Experimentally, BiMnO3 (C2/c) has a = 9.569, b = 5.602, c = 9.879 Å (single crystal, 4.8 K, single-crystal X-ray diffraction, on the paper's own axes).
Q: What does B3LYP give for BiMnO3 (space group C2/c)?
A: The lattice constant a is 9.753 Å, the lattice constant b is 5.763 Å, the lattice constant c is 10.039 Å and the cell angle β is 111.96 degrees.